First-principles data

1. VCu2KSe4 in Pma2, orthorhombic: HSE06 computed electronic band gap 1.5 eV
2. RuAlO4 in P21/c, monoclinic: r²SCAN computed electronic band gap 0.5 eV
3. LiScTe2 in R-3m: HSE06 computed electronic band gap 1.2 eV
4. Nb2O3 in C2/c, monoclinic: r²SCAN computed electronic band gap 0.0 eV
5. monoclinic NaSbS2 in C2/c, monoclinic: G0W0 with spin-orbit coupling computed electronic band gap 1.7 eV [experiment: band gap = 1.73 eV (monoclinic, powder, 300 K, UV-Vis diffuse reflectance)]
6. CrCuF6 in P-1, triclinic: HSE06 computed electronic band gap 3.1 eV
7. Mn2Tl2Cs5F11 in Amm2, orthorhombic: r2SCAN+U computed electronic band gap 2.7 eV
8. RuSe2 in Pnnm, orthorhombic: r²SCAN computed electronic band gap 0.8 eV [experiment: RuSe2 (Pa-3): band gap = 0.9 eV]
9. Al2BaSe4 in Ama2, orthorhombic: HSE06 computed electronic band gap 3.9 eV
10. Li3Br2Cl in P-3m1: HSE06 computed electronic band gap 6.3 eV
11. Cr7In2Co2S16 in R3m, rhombohedral: HSE06 computed electronic band gap 1.5 eV
12. tetragonal CoBiO3: HSE06 computed electronic band gap 2.9 eV [experiment: band gap = 1.7 eV (tetragonal perovskite, powder, soft X-ray emission and absorption)]
13. V2OSe2 in I4/mmm: GGA-PBE computed electronic band gap 0.0 eV
14. LiPO2F2 in Cc, monoclinic: PBE0 computed electronic band gap 8.7 eV
15. V6ScGe6 in P6/mmm, hexagonal: r²SCAN computed electronic band gap 0.0 eV
16. Ag4Ba3KO8 in I4/mmm, tetragonal: r²SCAN computed electronic band gap 0.0 eV
17. wurtz-kesterite ZnAg2SiS4: HSE06 computed electronic band gap 3.0 eV [experiment: optical gap = 3.28 eV]
18. Cs2P3 in Fmmm: QSGW computed electronic band gap 2.4 eV
19. VCrCs2F6 in I4/mmm, tetragonal: r²SCAN computed electronic band gap 1.1 eV
20. KYCd2Te4 in C2/m: HSEsol computed electronic band gap 2.3 eV
21. BiCuI4 in Imma: HSE06+D3 computed electronic band gap 1.9 eV
22. Mg(OH)2·H2O in P1, triclinic: r2SCAN+D3 computed electronic band gap 5.1 eV
23. TaMn2As2F3 in C2, monoclinic: PBE0 computed electronic band gap 2.2 eV
24. HgThPo3 in Cmcm, orthorhombic: HSE06 computed electronic band gap 0.0 eV